Calculated properties

V12Ni3Ga4N4S (R3), (02-21) surface, no spin
functional: r²SCAN
surface energy: 2.39 J/m2

monoclinic NiMnO3 (#12)
functional: r²SCAN
bulk modulus: 181 GPa

monoclinic Fe3ScO6 (#8)
functional: r2SCAN+U
density ρ: 4.41 g cm⁻³
decomposition energy ΔEd (compound minus competing phases): 57 meV per atom

triclinic Si8B12P (#2), spin-paired calculation
functional: r²SCAN
average volume per atom: 12.9 Å³/atom

monoclinic ordered Be2GaGe1.5Si0.5N5(110) surface (#5)
functional: r²SCAN
remark: may be polar
surface energy: 3.37 J/m2

orthorhombic Ti2MnNiSi2 (#31)
functional: r2SCAN+rVV10
highest magnetic moment on any atom: 2.62 μB
saturation magnetic polarisation Js: 0.00 T
abs((N_↑ − N_↓)/(N_↑ + N_↓)) at EF: 0.00 %
ferromagnetic stabilization energy relative to the lowest competing magnetic order: -107 meV per magnetic atom

MgAlNbWN4 (P3m1), (01-13) surface
functional: r²SCAN
surface energy: 2.62 J/m2

Mo2SiO6 (P21)
functional: r²SCAN
remark: the magnetic order is undecided
highest magnetic moment on any atom: 0.10 μB
saturation magnetic polarisation Js: 0.00 T
abs((N_↑ − N_↓)/(N_↑ + N_↓)) at EF: 1 %
ferromagnetic stabilization energy relative to the lowest competing magnetic order: 0.0 meV per magnetic atom

monoclinic ScAs3S6 (#11)
functional: r2SCAN+rVV10
density ρ: 3.38 g cm⁻³
decomposition energy ΔEd (compound minus competing phases): 110 meV per atom
cohesive energy Ec: 3.76 eV/atom

CaMn2As2 (P-3m1)
functional: r²SCAN
shear modulus of elasticity: 40 GPa
Young's modulus (Y): 97 GPa

orthorhombic germanium nitride (#60)
functional: r²SCAN
magnetization M: 0.00 Bohr magnetons per atom

rhombohedral Mo2Be6C5 (#166)
functional: r²SCAN
average volume per atom: 7.8 Å³/atom

monoclinic Cu2Ni2O5 (#12)
functional: r2SCAN+U
average volume per atom: 9.7 Å³/atom

orthorhombic antiperovskite Ba3SiO
functional: r2SCAN+rVV10
density ρ: 4.99 g cm⁻³
decomposition energy ΔEd (compound minus competing phases): -32 meV per atom
cohesive energy Ec: 4.32 eV/atom

hexagonal KBiSe2 (#194)
functional: r2SCAN+rVV10
average volume per atom: 30.1 Å³/atom
experimental value: KBiSe2 (R-3m): volume = 30.22 Å³/atom (298 K, diffraction)

monoclinic Ca5P8 (#12)
functional: the RPA on formation and cohesion (on r2SCAN's orbitals)
RPA energy of formation ΔEf: -1.02 eV/atom
cohesive energy E_coh from ACFDT-RPA: 3.68 eV/atom